With DFT-r2SCAN, we obtain for tetragonal LaMn2Si2 (space group I4/mmm) a maximum atomic magnetic moment μ_max of 3.53 Bohr magnetons, a μ_0M_s of 0.00 T, a modulus of the electron spin polarization P(E_F) of 0.0 % and a magnetic energy difference ΔE = E_other − E_FM (lowest-energy other order) of -127 meV per magnetic atom. In the lab, it shows an ordered moment of 2.74 μB (for Mn, 4.2 K, neutron powder diffraction) and a saturation moment per atom of 0.616 μB (ThCr2Si2 type, powder, 4.2 K, at 20 kOe, Faraday method).
Calculations on cubic Ce3Ni6Si2 (space group Im-3m) with DFT-r2SCAN (remark: the magnetic order is undecided) yield a maximum atomic magnetic moment μ_max of 0.48 Bohr magnetons, a μ_0M_s of 0.21 T and a modulus of the electron spin polarization P(E_F) of 91 %.